First-principles data

| Compound | Symmetry | Functional | Remark | Result | observed |
|---|---|---|---|---|---|
| K3RbAu2P2 | Pm, no. 6 | WC | - | directional harmonic mean hole mass ⟨1/m_h*⟩⁻¹ 1.473 m_0 | - |
| Cs2MgPbCl6 | Fm-3m, no. 225 | PBEsol+D3(BJ) | - | directional harmonic mean hole mass ⟨1/m_h*⟩⁻¹ 1.540 m_0 | - |
| K2Li2SeTe | P4mm, no. 99 | HSE06 | doubtful | directional harmonic mean hole mass ⟨1/m_h*⟩⁻¹ 0.734 m_0 | - |
| Zn2Cd2STe3 | C2, no. 5 | r2SCAN | - | directional harmonic mean hole mass ⟨1/m_h*⟩⁻¹ 0.249 m_0; highest zone-center phonon frequency of the computed cell 281.4 cm^-1; E_mix (ref. Zn4STe3 and Cd4STe3, both I-42m) 3.721 meV/atom | - |
| NaBiHf2O6 | R3, no. 146 | r2SCAN | - | directional harmonic mean hole mass ⟨1/m_h*⟩⁻¹ 2.890 m_0 | - |
| half-Heusler ScPtSb | - | r2SCAN | - | directional harmonic mean hole mass ⟨1/m_h*⟩⁻¹ 0.208 m_0 | - |
| KRb2Sc3Te6 | Cm, no. 8 | PBEsol | doubtful | directional harmonic mean hole mass ⟨1/m_h*⟩⁻¹ 0.309 m_0 | - |
| KGaGeSeS3 | P1, no. 1 | PBEsol | - | directional harmonic mean hole mass ⟨1/m_h*⟩⁻¹ 1.051 m_0; G_VRH 9.11 GPa; Young's modulus (Voigt–Reuss–Hill average) 23.89 GPa; Poisson's ratio from the Hill-averaged bulk and shear moduli 0.311; v_L (polycrystal) 3.269 km s⁻¹ | - |
| AgCdAsS4 | I-4, no. 82 | r2SCAN | - | directional harmonic mean hole mass ⟨1/m_h*⟩⁻¹ 1.327 m_0 | - |
| ScAl2F9 | P-3m1, no. 164 | PBEsol | doubtful | directional harmonic mean hole mass ⟨1/m_h*⟩⁻¹ 2.740 m_0 | - |
| Mg3SSe2 | P3m1, no. 156 | r2SCAN-L | - | directional harmonic mean hole mass ⟨1/m_h*⟩⁻¹ 0.878 m_0 | - |
| SrCO3 | R3m, no. 160 | BEEF-vdW | - | directional harmonic mean hole mass ⟨1/m_h*⟩⁻¹ 2.093 m_0; G_VRH 27.47 GPa; Young's modulus (Voigt–Reuss–Hill average) 69.03 GPa; C11 125.9 GPa; C12 38.59 GPa | SrCO3 (Pnma): shear modulus 31 GPa (Brillouin scattering) |